Calculated properties

Ta₂W₃ in R3̄m, No. 166, uniaxial strain ε = -4.5% along [0001]
functional: AM05
electronic density of states near the Fermi level (within about 0.2 eV): 0.505 states/eV per atom
E(ε) − E(0): 35.59 meV per atom
uniaxial stress σ (positive in tension): -16.81 GPa

Yb₂Eu₂Bi₂O in I4/mmm, No. 139
functional: PBEsol
remark: doubtful: the average over energy may be far from the value at the Fermi level itself, and can even change the other way
electronic density of states near the Fermi level (within about 0.2 eV): 1.105 states/eV per atom

Zr4BN3 in Pm-3m, at 6 GPa
functional: PBEsol
electronic density of states near the Fermi level (within about 0.2 eV): 0.307 states/eV per atom

TmBi₂O₄Cl in P4/mmm, No. 123
functional: PBEsol
electronic density of states near the Fermi level (within about 0.2 eV): 0.773 states/eV per atom
spin polarisation near the Fermi level: -100 %
largest on-site spin moment: 1.822 μB

Co₂NiAl₂ in R3m, No. 160
functional: LDA
electronic density of states near the Fermi level (within about 0.2 eV): 1.119 states/eV per atom
spin polarisation near the Fermi level: -57.40 %
largest on-site spin moment: 0.903 μB

CsKUBr6 in F-43m
functional: PBEsol+U
remark: doubtful
electronic density of states near the Fermi level (within about 0.2 eV): 0.918 states/eV per atom
spin polarisation near the Fermi level: 100 %

Co₆PdNi in Pmm2, No. 25
functional: LDA (VWN)
electronic density of states near the Fermi level (within about 0.2 eV): 1.018 states/eV per atom
spin polarisation near the Fermi level: -68.84 %
largest on-site spin moment: 1.710 μB

Mo4Co3Ni3 in P3m1
functional: r2SCAN
electronic density of states near the Fermi level (within about 0.2 eV): 0.875 states/eV per atom
spin polarisation near the Fermi level: -31.91 %
largest on-site spin moment: 2.001 μB

LaMnPdSb2 in P4/nmm
functional: PBEsol
electronic density of states near the Fermi level (within about 0.2 eV): 0.657 states/eV per atom
spin polarisation near the Fermi level: -28.55 %
largest on-site spin moment: 2.472 μB

La2Rh2PdSi3 in Amm2
functional: EV93
electronic density of states near the Fermi level (within about 0.2 eV): 0.467 states/eV per atom

CoPt in R3̄m, No. 166, at 10 GPa
functional: LAK
electronic density of states near the Fermi level (within about 0.2 eV): 0.711 states/eV per atom
average electron speed at the Fermi level: 4.779 10⁵ m/s
spin polarisation near the Fermi level: -61.83 %
largest on-site spin moment: 2.064 μB
experimental value: CoPt (P4/mmm): ordered moment = 1.7 μB (for Co, on a powder)

Ti₅C₄N in Immm, No. 71, +2.25% (010) biaxial strain
functional: LDA
electronic density of states near the Fermi level (within about 0.2 eV): 0.216 states/eV per atom

ordered W₀.₅Mo₀.₅IrCo₂ in Amm2, No. 38, +1% (001) biaxial strain
functional: PBEsol
electronic density of states near the Fermi level (within about 0.2 eV): 0.784 states/eV per atom
spin polarisation near the Fermi level: 7.03 %
largest on-site spin moment: 0.577 μB
E(ε) − E(0): 4.385 meV per atom
mean in-plane stress σ_∥ (positive = tensile): 5.582 GPa

SrFeAl2 in Cmcm
functional: PBEsol+SOC
remark: not the ground state
electronic density of states near the Fermi level (within about 0.2 eV): 1.120 states/eV per atom
largest on-site spin moment: 1.717 μB
magnitude of the largest atomic orbital magnetic moment: 0.114 μB

La₄Ru₃Cu in Pmm2, No. 25
functional: optB88-vdW
electronic density of states near the Fermi level (within about 0.2 eV): 0.539 states/eV per atom

PrPd2In in Fm-3m
functional: OFR2
electronic density of states near the Fermi level (within about 0.2 eV): 2.038 states/eV per atom
average electron speed at the Fermi level: 1.768 10⁵ m/s
spin polarisation near the Fermi level: 71.77 %
largest on-site spin moment: 1.879 μB

CrRu2 in C2/m, -2.4% biaxial strain in the (001) plane
functional: rev-vdW-DF2
electronic density of states near the Fermi level (within about 0.2 eV): 1.035 states/eV per atom

Sc4PdPt2Ga in R-3m
functional: LDA
electronic density of states near the Fermi level (within about 0.2 eV): 0.627 states/eV per atom

Ta₇Co in Im3̄m, No. 229
functional: LDA
electronic density of states near the Fermi level (within about 0.2 eV): 1.110 states/eV per atom

Pb2WTiO6 in C2/m
functional: LDA
electronic density of states near the Fermi level (within about 0.2 eV): 0.360 states/eV per atom

TiFe₄Ir in F4̄3m, No. 216
functional: vdW-DF-cx
electronic density of states near the Fermi level (within about 0.2 eV): 1.204 states/eV per atom
spin polarisation near the Fermi level: -10.43 %
largest on-site spin moment: 1.658 μB

MnGa₂Al₆ in P6̄2m, No. 189
functional: PBEsol
remark: doubtful
electronic density of states near the Fermi level (within about 0.2 eV): 0.332 states/eV per atom

LaPtGa₃ in I4mm, No. 107
functional: MS-B86bl
electronic density of states near the Fermi level (within about 0.2 eV): 0.447 states/eV per atom

NbWPd₈ in P4/m, No. 83
functional: TM
electronic density of states near the Fermi level (within about 0.2 eV): 0.724 states/eV per atom

YScGe in I4/mmm, No. 139
functional: LDA
electronic density of states near the Fermi level (within about 0.2 eV): 1.323 states/eV per atom

TiIr₂Ge in Fm3̄m, No. 225
functional: LDA
electronic density of states near the Fermi level (within about 0.2 eV): 1.679 states/eV per atom
average electron speed at the Fermi level: 2.083 10⁵ m/s

Pd₃Sb in Pm3̄m, No. 221
functional: HSE06
electronic density of states near the Fermi level (within about 0.2 eV): 0.592 states/eV per atom
average electron speed at the Fermi level: 5.572 10⁵ m/s

NbRuNiSi₃ in R3m, No. 160
functional: PBEsol
electronic density of states near the Fermi level (within about 0.2 eV): 0.450 states/eV per atom

alpha-Sr₂VO₄
functional: LDA
electronic density of states near the Fermi level (within about 0.2 eV): 0.328 states/eV per atom
spin polarisation near the Fermi level: 80.57 %
largest on-site spin moment: 0.679 μB

WV₂S₂Se₄ in P3m1, No. 156
functional: LDA
electronic density of states near the Fermi level (within about 0.2 eV): 0.363 states/eV per atom
spin polarisation near the Fermi level: -13.25 %
largest on-site spin moment: 0.811 μB

Pd₈CuAg in P4/m, No. 83
functional: HSE06
electronic density of states near the Fermi level (within about 0.2 eV): 0.900 states/eV per atom

PdNiSi in P4/nmm
functional: HSE06
electronic density of states near the Fermi level (within about 0.2 eV): 0.109 states/eV per atom
VRH shear modulus G: 81.39 GPa
E_VRH: 215.4 GPa
C11: 257.6 GPa
C12: 178.4 GPa
C13: 150.5 GPa